Computed values

r2SCAN+rVV10 predicts that CrSbS3 (space group No. 62) has a mass per unit volume of 4.41 g/cm3, an E_hull (compound itself excluded from the hull) of -22 meV per atom and an E_coh of 3.87 eV/atom.
r2SCAN+DMFT on the frontier bands at 600 K, paramagnetic gives Nb2SrRbO6 (space group No. 123) a quasiparticle mass renormalisation factor from DMFT in the frontier-band subspace of 1.2, a linear specific heat coefficient γ per mole of formula units from dynamical mean-field theory applied to the frontier bands of 4.9 mJ/(mol K²), a band gap in the paramagnetic state (frontier-band DMFT) of 0.0 eV and a long-lived local moment along one axis from paramagnetic DMFT on the frontier bands of 0.1 μB.
DD-r2SCANH with spin-orbit coupling predicts that scheelite-type HfSiO4 (space group I41/a) has a calculated bandgap of 7.86 eV. Experiment gives HfSiO4 (amorphous) a band gap of 6.0 eV.
constrained RPA (on r2SCAN's bands without spin) predicts that NbK2Cl4F2 (space group No. 12) has an energy needed to transfer an electron from one ion to another, normalized by its orbitals' broadening from hopping of 9.69, a U/W (cRPA, frontier d bands) of 9.31 and a cRPA Hubbard U for the frontier d bands of 4.1 eV.
a learned potential, harmonic, on a structure that the potential relaxed and DFT didn't predicts that Ho4Ba3O9 (space group No. 155) has a frequency of the softest zone-centre optic mode with a machine-learning interatomic potential (negative when imaginary) of 17 cm⁻¹, a maximum phonon frequency at Γ from a machine-learned interatomic potential (no NAC) of 677 cm⁻¹, a lowest cell-doubling zone-boundary phonon frequency (MLIP, imaginary modes shown as negative) of -16 cm⁻¹, a frequency of the most unstable phonon mode with a machine-learned interatomic potential (negative, or 0 if all modes are stable) of -16 cm⁻¹ and a highest phonon wavenumber calculated with a machine-learning force field of 677 cm⁻¹.
DFT (r2SCAN) gives ZnAc2O2Br4 (space group P-4m2) a cell volume per atom of 26.6 Å³/atom.
hybrid DFT (HSE06) predicts that MgKP3O9 (space group No. 146) has a calculated bandgap of 7.51 eV.
hybrid DFT (HSE06) gives PdCs2Cl4 (space group No. 123) a calculated bandgap of 3.38 eV.
r2SCAN+D4 gives C5H3O2N2Cl (space group No. 1) a net spin moment of 0.00 Bohr magnetons per atom.
hybrid DFT (HSE06) gives Pb2CaTeO6 (space group No. 148) a calculated direct band gap of 4.29 eV.
r2SCAN+rVV10 predicts that ZrLi2F6 (space group No. 162) has a cell volume per atom of 10.8 Å³/atom. Experimentally, ZrLi2F6 (P-31m) has a volume of 11.09 Å³/atom (diffraction).
r2SCAN+rVV10 gives AlInEuS4 (space group No. 40) (remark: the magnetic order is undecided) a largest atomic magnetic moment of 6.86 μB, a magnetisation μ_0M of 0.49 T and an energy of the lowest non-ferromagnetic order relative to the ferromagnetic state of 0.0 meV per magnetic atom.
r2SCAN+rVV10 gives Ni6MnGeTe (space group No. 38) a cell volume per atom of 13.3 Å³/atom.
r2SCAN+rVV10 predicts that BaRb4As2 (space group No. 62) has a calculated bandgap of 0.00 eV.
the learned potential PET-MAD, at its own relaxed structure and not DFT's predicts that BeMgH4 (space group No. 88) has an average atomic volume calculated with a machine-learning force field (MLFF) of 7.38 Å³/atom, a ML-potential formation energy E_form of -0.139 eV/atom and an energy above competing phases from a machine-learned potential of 42 meV per atom.
hybrid DFT (HSE06) predicts that cubic K2GeF6 has a calculated direct band gap of 8.84 eV.
DFT (r2SCAN) predicts that RhW2B2 (space group No. 65) has a net spin moment of 0.00 Bohr magnetons per atom.
r2SCAN+rVV10 gives Pd2CuLiCl6 (space group No. 2) a net spin moment of 0.00 Bohr magnetons per atom.
hybrid DFT (HSE06) predicts that HgMg2LiF6 (space group No. 148) has a calculated bandgap of 4.55 eV.
hybrid DFT (HSE06) predicts that AgNaRb2Br6 (space group No. 87) has a calculated bandgap of 0.97 eV.
r2SCAN with spin-orbit coupling gives NiRb2Br6 (space group No. 225) a valley splitting energy at the top of the valence band with the r2SCAN meta-GGA of 0.000 meV.
DFT (r2SCAN) gives KAsF6 (space group No. 148) a mass per unit volume of 3.43 g/cm3, an E_hull (compound itself excluded from the hull) of -243 meV per atom and an E_coh of 3.77 eV/atom.
DFT (r2SCAN) gives AlMgY (space group No. 166) a heat of formation of -0.33 eV/atom.
DFT (r2SCAN) gives AlCuTi (space group No. 194) a B_0 of 130 GPa.